CClN in Pmmn, P = 1.5 GPa
functional: GW (G₀W₀@PBE)
computed band gap: 8.92 eV

Ge$_2$As$_2$O in Cmc2$_1$
functional: HSE06
density: 4.698 g/cm³
mean distance to the nearest neighbour: 2.053 Å
lattice constant a: 10.67 Å
lattice constant b: 6.584 Å
lattice constant c: 6.259 Å
mean distance from the As site to its 3 nearest neighbours: 2.450 Å

Pb$_2$Sn$_2$SeS$_2$Te in Pmmm
functional: MACE-MPA-0 (machine-learned potential)
volume: 29.0 Å³/atom

LiZn$_2$ScSe$_4$ in I$\bar{4}$2m
functional: PBEsol0
remark: without LO-TO splitting
highest zone-center phonon frequency: 361 cm-1

CoNi$_3$Pd$_2$ in P2/m
functional: PBEsol
net magnetic moment: 0.74 μB/atom

K2TiCl2I4 in C2/m
functional: r²SCAN+D3(BJ)-ATM
computed smallest direct gap: 1.002 eV

ramsdellite TiO$_2$ in Pnma, biaxial ε$_∥$ = +2.4%, (100) plane
functional: PET-OMAD-S (machine-learned potential)
volume: 11.6 Å³/atom
lab value: unstrained TiO2 (Pnma): volume = 11.43 Å³/atom (diffraction)

K3Ta2PO9 in P-3m1
functional: PBEsol
remark: without LO-TO splitting
highest zone-center phonon frequency: 904 cm-1

BiTe$_2$ in P$\bar{1}$
functional: rVV10
lowest optical phonon at the zone centre (negative if imaginary): 23.24 cm⁻¹

BaCaZn in P4/nmm
functional: HSE06
formation energy: -0.10 eV/atom

Mg$_2$Sc$_2$Si$_2$O in I4/mmm
functional: SevenNet-l3i5 (machine-learned potential)
formation energy: -1.01 eV/atom

In$_2$Al$_2$P$_3$N in Pmm2
functional: r2SCAN
volume: 20.0 Å³/atom